## Ge<sub>3</sub>N<sub>4</sub> (P31c)
HSE06 hybrid DFT results
computed VBM–CBM gap: 3.72 eV

## NaAg<sub>3</sub>Hg<sub>2</sub>Ge<sub>2</sub>S<sub>8</sub> (P-4)
DD-RSH-CAM with spin-orbit coupling results
computed VBM–CBM gap: 2.30 eV

## ordered AlAs<sub>0.2</sub>P<sub>0.8</sub> (Cmc2<sub>1</sub>)
HSEsol results
computed VBM–CBM gap: 2.50 eV

## ordered Cd<sub>0.5</sub>Zn<sub>0.5</sub>In<sub>2</sub>Se<sub>2</sub>S<sub>2</sub> (F-43m)
DD-r²SCANH with spin-orbit coupling results
computed VBM–CBM gap: 2.02 eV

## LaOs<sub>2</sub>B<sub>2</sub> (Fddd)
r2SCAN meta-GGA results
computed VBM–CBM gap: 0.00 eV

## Mo3SClF23 (P1)
HSE06 hybrid DFT results
computed VBM–CBM gap: 3.83 eV

## Zn<sub>16</sub>RuSi<sub>15</sub>N<sub>32</sub> (P1)
r²SCANh results
computed VBM–CBM gap: 2.29 eV

## NbW<sub>2</sub>Au (P4/nmm)
r2SCAN meta-GGA results
computed VBM–CBM gap: 0.00 eV

## ScAu2Ga (P4/mmm)
r2SCAN meta-GGA results
computed VBM–CBM gap: 0.00 eV

## Y<sub>7</sub>Sc<sub>4</sub>AlN<sub>12</sub> (Pm)
r²SCANh results
computed VBM–CBM gap: 1.37 eV

## YAlO<sub>3</sub> (Ia-3)
HSE06 hybrid DFT results
computed VBM–CBM gap: 6.13 eV

## ThB<sub>2</sub> (P6/mmm)
r2SCAN meta-GGA results
computed VBM–CBM gap: 0.00 eV

## HfNiGe (F-43m)
HSE06 hybrid DFT results
computed VBM–CBM gap: 0.71 eV

## Mg<sub>3</sub>BN<sub>3</sub> (P6<sub>3</sub>/mmc)
DD-RSH-CAM results
computed VBM–CBM gap: 3.54 eV

## NaBiS<sub>2</sub> (I4<sub>1</sub>/amd)
G0W0 with spin-orbit coupling results
computed VBM–CBM gap: 0.49 eV
observed: NaBiS2 (alloy, Fm-3m): band gap = 1.4 eV (nanostructure, optical absorption)

## ordered Zn<sub>2</sub>In<sub>0.5</sub>Al<sub>0.5</sub>AsSe<sub>2</sub> (C2)
G0W0 with spin-orbit coupling results
computed VBM–CBM gap: 2.12 eV

## LaHfSiB<sub>3</sub>O<sub>10</sub> (Pc)
HSE06 hybrid DFT results
computed VBM–CBM gap: 6.42 eV

## CsCdAs (P4/nmm)
HSE06 hybrid DFT results
computed VBM–CBM gap: 0.80 eV

## Lu<sub>4</sub>Mn<sub>4</sub>B<sub>13</sub>C<sub>3</sub> (Pm)
r2SCAN meta-GGA results
computed VBM–CBM gap: 0.00 eV

## CsBaH<sub>3</sub> (Pnma)
HSE06 hybrid DFT results
computed VBM–CBM gap: 3.22 eV

## BiRuSe (P2<sub>1</sub>/c)
HSE06 hybrid DFT results
computed VBM–CBM gap: 0.94 eV

## α-Y<sub>2</sub>Si<sub>2</sub>O<sub>7</sub> (P-1)
r2SCAN meta-GGA results
computed VBM–CBM gap: 5.46 eV

## Bi2Cr4O15 (C2)
HSE06 hybrid DFT results
computed VBM–CBM gap: 2.97 eV

## Ni<sub>12</sub>In<sub>6</sub>TaTe<sub>12</sub> (P2<sub>1</sub>)
HSE06 hybrid DFT results
computed VBM–CBM gap: 0.00 eV